Relaxed structures from a DFT study of Cr on Ge's site in Ge (Fd-3m); neutral

They can include metastable forms, forms that only their symmetry keeps from distorting, and reference structures, such as a clean host or a free molecule. Many lattices were held, and may come from another functional.

A supercell with the defect (1 Cr and 63 Ge atoms, net moment 2 μB), relaxed in r2SCAN:
64
Lattice="0 0 11.3609 0 -11.3609 0 11.3609 0 0" pbc="T T T"
Cr 0.709 -10.652 0.714
Ge 6.391 -10.651 0.711
Ge 3.552 -7.81 0.708
Ge 9.229 -7.809 0.715
Ge 0.71 -4.971 0.711
Ge 6.391 -4.971 0.711
Ge 3.553 -2.133 0.716
Ge 9.229 -2.132 0.707
Ge 4.968 -9.232 2.13
Ge 10.653 -9.234 2.129
Ge 2.129 -6.393 2.13
Ge 7.807 -6.388 2.134
Ge 4.975 -3.555 2.134
Ge 10.652 -3.548 2.13
Ge 2.128 -0.709 2.129
Ge 7.813 -0.709 2.13
Ge 3.553 -10.656 3.554
Ge 9.229 -10.647 3.554
Ge 0.706 -7.809 3.554
Ge 6.389 -7.812 3.55
Ge 3.549 -4.973 3.55
Ge 9.232 -4.969 3.55
Ge 0.714 -2.133 3.554
Ge 6.393 -2.129 3.55
Ge 2.13 -9.232 4.969
Ge 7.807 -9.229 4.975
Ge 4.97 -6.391 4.971
Ge 10.648 -6.387 4.976
Ge 2.133 -3.555 4.976
Ge 7.811 -3.55 4.971
Ge 4.975 -0.713 4.976
Ge 10.652 -0.71 4.969
Ge 0.71 -10.651 6.391
Ge 6.391 -10.651 6.392
Ge 3.549 -7.812 6.39
Ge 9.232 -7.813 6.394
Ge 0.71 -4.971 6.392
Ge 6.391 -4.971 6.391
Ge 3.549 -2.129 6.394
Ge 9.232 -2.129 6.39
Ge 4.974 -9.229 7.809
Ge 10.653 -9.233 7.814
Ge 2.133 -6.388 7.809
Ge 7.811 -6.391 7.812
Ge 4.971 -3.551 7.812
Ge 10.649 -3.554 7.809
Ge 2.129 -0.709 7.814
Ge 7.808 -0.713 7.809
Ge 9.23 -10.655 9.23
Ge 3.552 -10.647 9.231
Ge 0.714 -7.81 9.231
Ge 6.392 -7.813 9.233
Ge 3.549 -4.969 9.233
Ge 9.232 -4.973 9.233
Ge 0.706 -2.132 9.23
Ge 6.389 -2.129 9.233
Ge 4.974 -6.388 10.65
Ge 7.808 -3.554 10.65
Ge 2.127 -9.235 10.657
Ge 7.814 -9.232 10.653
Ge 10.652 -6.393 10.653
Ge 2.13 -3.548 10.653
Ge 4.968 -0.71 10.653
Ge 10.655 -0.708 10.656

A supercell with the defect (1 Cr and 215 Ge atoms, net moment 2 μB), relaxed in r2SCAN:
216
Lattice="0 0 17.0413 0 -17.0413 0 17.0413 0 0" pbc="T T T"
Cr 0.711 -16.332 0.709
Ge 6.388 -16.332 0.709
Ge 12.075 -16.332 0.709
Ge 3.553 -13.489 0.703
Ge 9.231 -13.492 0.709
Ge 14.909 -13.489 0.716
Ge 0.711 -10.655 0.709
Ge 6.395 -10.648 0.711
Ge 12.068 -10.648 0.707
Ge 3.55 -7.811 0.709
Ge 9.231 -7.811 0.709
Ge 14.912 -7.811 0.709
Ge 0.711 -4.968 0.709
Ge 6.395 -4.974 0.707
Ge 12.068 -4.974 0.711
Ge 3.553 -2.133 0.716
Ge 9.231 -2.13 0.709
Ge 14.909 -2.133 0.703
Ge 4.966 -14.91 2.131
Ge 10.651 -14.912 2.13
Ge 16.334 -14.913 2.128
Ge 2.129 -12.074 2.131
Ge 7.81 -12.071 2.131
Ge 13.484 -12.064 2.132
Ge 4.969 -9.23 2.131
Ge 10.649 -9.229 2.132
Ge 16.332 -9.231 2.13
Ge 2.128 -6.389 2.13
Ge 7.811 -6.391 2.132
Ge 13.491 -6.39 2.131
Ge 4.976 -3.556 2.132
Ge 10.65 -3.549 2.131
Ge 16.331 -3.546 2.131
Ge 2.127 -0.706 2.128
Ge 7.809 -0.708 2.13
Ge 13.494 -0.709 2.131
Ge 9.231 -16.332 3.549
Ge 6.39 -13.492 3.549
Ge 12.071 -13.492 3.549
Ge 3.55 -10.653 3.549
Ge 9.231 -10.652 3.55
Ge 14.912 -10.651 3.549
Ge 0.711 -7.811 3.549
Ge 6.391 -7.812 3.55
Ge 12.072 -7.811 3.55
Ge 3.55 -4.971 3.549
Ge 9.232 -4.971 3.55
Ge 14.913 -4.97 3.549
Ge 6.391 -2.13 3.549
Ge 12.073 -2.13 3.549
Ge 3.553 -16.338 3.552
Ge 14.909 -16.325 3.552
Ge 0.704 -13.489 3.552
Ge 0.717 -2.133 3.552
Ge 2.129 -14.91 4.967
Ge 7.81 -14.911 4.97
Ge 13.484 -14.909 4.977
Ge 4.969 -12.071 4.97
Ge 10.65 -12.07 4.971
Ge 16.329 -12.064 4.977
Ge 2.129 -9.23 4.97
Ge 7.81 -9.23 4.971
Ge 13.49 -9.23 4.971
Ge 4.97 -6.39 4.971
Ge 10.65 -6.39 4.971
Ge 16.331 -6.39 4.97
Ge 2.131 -3.556 4.977
Ge 7.81 -3.55 4.971
Ge 13.491 -3.549 4.97
Ge 4.976 -0.711 4.977
Ge 10.65 -0.709 4.97
Ge 16.331 -0.709 4.967
Ge 0.711 -16.332 6.387
Ge 6.395 -16.33 6.393
Ge 12.068 -16.334 6.393
Ge 3.55 -13.492 6.389
Ge 9.231 -13.492 6.39
Ge 14.912 -13.492 6.39
Ge 6.391 -10.652 6.389
Ge 12.072 -10.652 6.39
Ge 0.713 -10.648 6.393
Ge 3.551 -7.812 6.39
Ge 9.231 -7.811 6.39
Ge 14.912 -7.811 6.39
Ge 0.709 -4.974 6.393
Ge 6.391 -4.971 6.39
Ge 12.072 -4.97 6.389
Ge 3.55 -2.13 6.39
Ge 9.232 -2.131 6.39
Ge 14.913 -2.13 6.389
Ge 4.969 -14.911 7.811
Ge 10.649 -14.909 7.813
Ge 16.332 -14.912 7.811
Ge 2.129 -12.071 7.811
Ge 7.81 -12.07 7.811
Ge 13.49 -12.07 7.811
Ge 4.97 -9.23 7.811
Ge 10.65 -9.23 7.811
Ge 16.33 -9.229 7.813
Ge 2.131 -6.391 7.813
Ge 7.81 -6.39 7.811
Ge 13.49 -6.39 7.811
Ge 4.97 -3.55 7.811
Ge 10.65 -3.55 7.811
Ge 16.331 -3.549 7.811
Ge 2.128 -0.708 7.811
Ge 7.811 -0.71 7.813
Ge 13.491 -0.709 7.811
Ge 3.55 -16.332 9.23
Ge 9.231 -16.332 9.23
Ge 14.912 -16.332 9.23
Ge 0.711 -13.492 9.23
Ge 6.391 -13.492 9.23
Ge 12.072 -13.492 9.23
Ge 3.551 -10.652 9.23
Ge 9.231 -10.652 9.23
Ge 14.912 -10.652 9.23
Ge 0.711 -7.811 9.23
Ge 6.391 -7.811 9.23
Ge 12.072 -7.811 9.23
Ge 3.551 -4.971 9.23
Ge 9.231 -4.971 9.23
Ge 14.912 -4.971 9.23
Ge 0.711 -2.13 9.23
Ge 6.391 -2.131 9.23
Ge 12.072 -2.131 9.23
Ge 2.128 -14.912 10.652
Ge 7.811 -14.909 10.65
Ge 13.491 -14.911 10.651
Ge 4.97 -12.07 10.651
Ge 10.65 -12.07 10.652
Ge 16.331 -12.071 10.651
Ge 2.131 -9.229 10.65
Ge 7.81 -9.23 10.651
Ge 13.49 -9.23 10.652
Ge 4.97 -6.39 10.652
Ge 10.65 -6.39 10.651
Ge 16.33 -6.391 10.65
Ge 2.129 -3.549 10.651
Ge 7.81 -3.55 10.652
Ge 13.49 -3.55 10.651
Ge 4.969 -0.709 10.651
Ge 10.649 -0.71 10.65
Ge 16.332 -0.708 10.652
Ge 0.711 -16.332 12.073
Ge 6.395 -16.334 12.067
Ge 12.068 -16.33 12.067
Ge 3.55 -13.492 12.07
Ge 9.232 -13.492 12.071
Ge 14.913 -13.492 12.071
Ge 6.391 -10.652 12.07
Ge 12.072 -10.652 12.071
Ge 0.709 -10.648 12.067
Ge 3.551 -7.811 12.071
Ge 9.231 -7.811 12.071
Ge 14.912 -7.812 12.071
Ge 0.713 -4.974 12.067
Ge 6.391 -4.97 12.071
Ge 12.072 -4.971 12.07
Ge 3.55 -2.13 12.071
Ge 9.231 -2.131 12.071
Ge 14.912 -2.13 12.07
Ge 4.976 -14.909 13.486
Ge 10.65 -14.911 13.492
Ge 16.331 -14.91 13.496
Ge 2.131 -12.064 13.486
Ge 7.81 -12.07 13.492
Ge 13.491 -12.071 13.493
Ge 4.97 -9.23 13.492
Ge 10.65 -9.23 13.492
Ge 16.331 -9.23 13.492
Ge 2.129 -6.39 13.492
Ge 7.81 -6.39 13.492
Ge 13.49 -6.39 13.492
Ge 16.329 -3.556 13.486
Ge 4.969 -3.549 13.493
Ge 10.65 -3.55 13.492
Ge 2.129 -0.709 13.496
Ge 7.81 -0.709 13.492
Ge 13.484 -0.711 13.486
Ge 3.553 -16.325 14.908
Ge 9.231 -16.332 14.911
Ge 14.909 -16.338 14.908
Ge 0.717 -13.489 14.908
Ge 6.391 -13.492 14.911
Ge 12.073 -13.492 14.911
Ge 3.55 -10.651 14.911
Ge 9.232 -10.652 14.91
Ge 14.913 -10.653 14.911
Ge 0.711 -7.811 14.911
Ge 6.391 -7.811 14.91
Ge 12.072 -7.812 14.91
Ge 3.55 -4.97 14.911
Ge 9.231 -4.971 14.91
Ge 14.912 -4.971 14.911
Ge 0.704 -2.133 14.908
Ge 6.39 -2.13 14.911
Ge 12.071 -2.13 14.911
Ge 2.127 -14.913 16.335
Ge 7.809 -14.912 16.333
Ge 13.494 -14.91 16.332
Ge 4.976 -12.064 16.331
Ge 10.65 -12.071 16.332
Ge 16.331 -12.074 16.332
Ge 2.128 -9.231 16.333
Ge 7.811 -9.229 16.331
Ge 13.491 -9.23 16.332
Ge 4.969 -6.39 16.332
Ge 10.649 -6.391 16.331
Ge 16.332 -6.389 16.333
Ge 13.484 -3.556 16.331
Ge 2.129 -3.546 16.332
Ge 7.81 -3.549 16.332
Ge 4.966 -0.709 16.332
Ge 10.651 -0.708 16.333
Ge 16.334 -0.706 16.335

A supercell with the defect (1 Cr and 63 Ge atoms, net moment 2 μB), relaxed in HSE06 with r2SCAN's correction to the forces for the k-mesh:
64
Lattice="0 0 11.3504 0 -11.3504 0 11.3504 0 0" pbc="T T T"
Cr 0.71 -10.642 0.709
Ge 6.385 -10.642 0.709
Ge 3.554 -7.798 0.706
Ge 9.217 -7.798 0.711
Ge 0.71 -4.967 0.709
Ge 6.385 -4.967 0.709
Ge 3.554 -2.135 0.711
Ge 9.217 -2.135 0.706
Ge 4.963 -9.222 2.128
Ge 10.626 -9.207 2.143
Ge 2.126 -6.385 2.128
Ge 7.797 -6.379 2.132
Ge 4.97 -3.551 2.132
Ge 10.641 -3.545 2.128
Ge 2.142 -0.723 2.143
Ge 7.804 -0.708 2.128
Ge 6.384 -7.805 3.545
Ge 3.547 -4.968 3.545
Ge 9.224 -4.965 3.545
Ge 6.387 -2.128 3.545
Ge 3.554 -10.644 3.552
Ge 9.217 -10.639 3.552
Ge 0.708 -7.798 3.552
Ge 0.713 -2.135 3.552
Ge 2.126 -9.222 4.965
Ge 7.797 -9.219 4.972
Ge 4.965 -6.384 4.966
Ge 10.637 -6.379 4.972
Ge 2.13 -3.551 4.972
Ge 7.803 -3.546 4.966
Ge 4.97 -0.711 4.972
Ge 10.641 -0.708 4.965
Ge 0.71 -10.642 6.384
Ge 6.385 -10.642 6.384
Ge 3.547 -7.805 6.382
Ge 9.224 -7.805 6.385
Ge 0.71 -4.967 6.384
Ge 6.385 -4.967 6.384
Ge 3.547 -2.128 6.385
Ge 9.224 -2.128 6.382
Ge 4.97 -9.219 7.799
Ge 10.641 -9.222 7.806
Ge 2.13 -6.379 7.799
Ge 7.803 -6.384 7.804
Ge 10.637 -3.551 7.799
Ge 4.965 -3.546 7.804
Ge 2.126 -0.708 7.806
Ge 7.797 -0.711 7.799
Ge 3.554 -10.639 9.216
Ge 9.217 -10.644 9.216
Ge 0.713 -7.798 9.216
Ge 6.387 -7.805 9.222
Ge 3.547 -4.965 9.222
Ge 9.224 -4.968 9.222
Ge 0.708 -2.135 9.216
Ge 6.384 -2.128 9.222
Ge 2.142 -9.207 10.628
Ge 7.804 -9.222 10.643
Ge 4.97 -6.379 10.639
Ge 10.641 -6.385 10.643
Ge 7.797 -3.551 10.639
Ge 2.126 -3.545 10.643
Ge 4.963 -0.708 10.643
Ge 10.626 -0.723 10.628

A supercell with the defect (1 Cr and 63 Ge atoms, net moment 2 μB), relaxed in PBEsol with r2SCAN's correction to the forces for the k-mesh:
64
Lattice="0 0 11.4023 0 -11.4023 0 11.4023 0 0" pbc="T T T"
Cr 0.714 -10.693 0.709
Ge 6.416 -10.692 0.71
Ge 3.561 -7.845 0.709
Ge 9.27 -7.844 0.717
Ge 0.715 -4.991 0.71
Ge 6.415 -4.989 0.714
Ge 3.561 -2.136 0.718
Ge 9.27 -2.137 0.709
Ge 4.987 -9.266 2.136
Ge 10.72 -9.295 2.108
Ge 2.136 -6.417 2.138
Ge 7.838 -6.412 2.141
Ge 4.988 -3.563 2.143
Ge 10.691 -3.562 2.137
Ge 2.108 -0.683 2.111
Ge 7.842 -0.711 2.138
Ge 3.562 -10.694 3.557
Ge 9.269 -10.686 3.558
Ge 0.708 -7.844 3.558
Ge 6.412 -7.841 3.562
Ge 3.561 -4.991 3.562
Ge 9.266 -4.987 3.562
Ge 0.717 -2.136 3.557
Ge 6.416 -2.136 3.562
Ge 2.137 -9.265 4.985
Ge 7.838 -9.261 4.99
Ge 4.987 -6.413 4.99
Ge 10.687 -6.413 4.99
Ge 2.139 -3.563 4.991
Ge 7.838 -3.562 4.99
Ge 4.988 -0.713 4.991
Ge 10.69 -0.711 4.985
Ge 0.715 -10.692 6.411
Ge 6.415 -10.688 6.413
Ge 3.561 -7.84 6.411
Ge 9.266 -7.841 6.415
Ge 0.712 -4.989 6.413
Ge 6.414 -4.989 6.413
Ge 3.563 -2.137 6.416
Ge 9.266 -2.136 6.412
Ge 4.988 -9.259 7.84
Ge 10.692 -9.266 7.841
Ge 2.138 -6.411 7.84
Ge 7.838 -6.412 7.84
Ge 4.988 -3.562 7.84
Ge 10.685 -3.563 7.84
Ge 2.135 -0.71 7.844
Ge 7.836 -0.713 7.839
Ge 3.561 -10.685 9.267
Ge 9.271 -10.693 9.266
Ge 0.717 -7.845 9.266
Ge 6.417 -7.84 9.267
Ge 3.563 -4.987 9.265
Ge 9.266 -4.991 9.267
Ge 0.708 -2.136 9.267
Ge 6.412 -2.137 9.265
Ge 2.108 -9.291 10.719
Ge 7.843 -9.265 10.692
Ge 4.988 -6.411 10.689
Ge 10.69 -6.418 10.692
Ge 2.136 -3.559 10.692
Ge 7.836 -3.563 10.689
Ge 4.983 -0.71 10.692
Ge 10.715 -0.684 10.718
